Calculated properties

[DFT (r2SCAN)] ZnAg2GeTe4 (I-4, No. 82): density = 5.874 g/cc, mean nearest-neighbour (NN) spacing = 2.667 angstrom, lattice parameter a = 6.355 angstrom, unit-cell parameter c = 12.10 angstrom, average nearest-neighbor distance at the 4-coordinate Ag site = 2.786 angstrom
[DFT-PBEsol] EuAgSn3 (I4mm): density = 7.667 g/cc, mean nearest-neighbour (NN) spacing = 2.871 angstrom, lattice parameter a = 4.917 angstrom, unit-cell parameter c = 11.04 angstrom, average nearest-neighbor distance at the 17-coordinate Eu site = 3.722 angstrom
[DFT-PBEsol] Cu2NiO2 (R-3m): density = 7.562 g/cc, mean nearest-neighbour (NN) spacing = 2.057 angstrom, lattice parameter a = 2.797 angstrom, unit-cell parameter c = 21.18 angstrom, average nearest-neighbor distance at the 12-coordinate Cu site = 2.560 angstrom
[DFT (r2SCAN)] L12 Pt3Cr (Pm-3m, No. 221): density = 17.89 g/cc, mean nearest-neighbour (NN) spacing = 2.755 angstrom, lattice parameter a = 3.896 angstrom, average nearest-neighbor distance at the 12-coordinate Pt site = 2.755 angstrom; vs expt.: a = 3.873 Å (diffraction)
[DFT (r2SCAN)] TiTa5CN5 (P3m1, No. 156): density = 13.36 g/cc, mean nearest-neighbour (NN) spacing = 2.207 angstrom, lattice parameter a = 2.950 angstrom, unit-cell parameter c = 17.06 angstrom, average nearest-neighbor distance at the 6-coordinate Ti site = 2.191 angstrom
[DFT (r2SCAN)] YScRhNi (F-43m): density = 6.849 g/cc, mean nearest-neighbour (NN) spacing = 2.855 angstrom, lattice parameter a = 6.593 angstrom, average nearest-neighbor distance at the 8-coordinate Rh site = 2.855 angstrom
[DFT (r2SCAN)] Pb3PtSeTe3 (R3m, No. 160): density = 8.960 g/cc, mean nearest-neighbour (NN) spacing = 2.966 angstrom, lattice parameter a = 4.198 angstrom, unit-cell parameter c = 46.56 angstrom, average nearest-neighbor distance at the 6-coordinate Pt site = 2.776 angstrom
[DFT (r2SCAN)] Ta4GeSn3 (P-43m, No. 215): density = 8.178 g/cc, mean nearest-neighbour (NN) spacing = 2.583 angstrom, lattice parameter a = 6.162 angstrom, average nearest-neighbor distance at the 4-coordinate Ta site = 2.672 angstrom
[DFT (r2SCAN)] Ag3LiY2Ba2 (I4mm, No. 107): density = 5.612 g/cc, mean nearest-neighbour (NN) spacing = 3.189 angstrom, lattice parameter a = 5.418 angstrom, unit-cell parameter c = 15.79 angstrom, average bond length from Ag to its 5 closest atoms = 3.096 angstrom, average bond length from Li to its 5 closest atoms = 3.177 angstrom
[DFT (r2SCAN)] Al2Cs2N2S (C2/m, No. 12): density = 4.322 g/cc, mean nearest-neighbour (NN) spacing = 2.353 angstrom, lattice parameter a = 12.55 angstrom, lattice parameter b = 3.442 angstrom, unit-cell parameter c = 8.680 angstrom, lattice parameter β (conventional cell) = 128.9 °
[DFT (r2SCAN)] PtLuP (P-6m2, No. 187): density = 12.22 g/cc, mean nearest-neighbour (NN) spacing = 2.574 angstrom, lattice parameter a = 4.071 angstrom, unit-cell parameter c = 3.798 angstrom, average nearest-neighbor distance at the 12-coordinate Lu site = 3.022 angstrom
[DFT (r2SCAN)] calcium sulfate (Pmn21, No. 31): density = 2.948 g/cc, mean nearest-neighbour (NN) spacing = 1.612 angstrom, lattice parameter a = 6.902 angstrom, lattice parameter b = 4.739 angstrom, unit-cell parameter c = 4.689 angstrom, average nearest-neighbor distance at the 6-coordinate Ca site = 2.455 angstrom; vs expt.: CaSO4 (Cmcm): density 2.97 g/cm³ (298 K)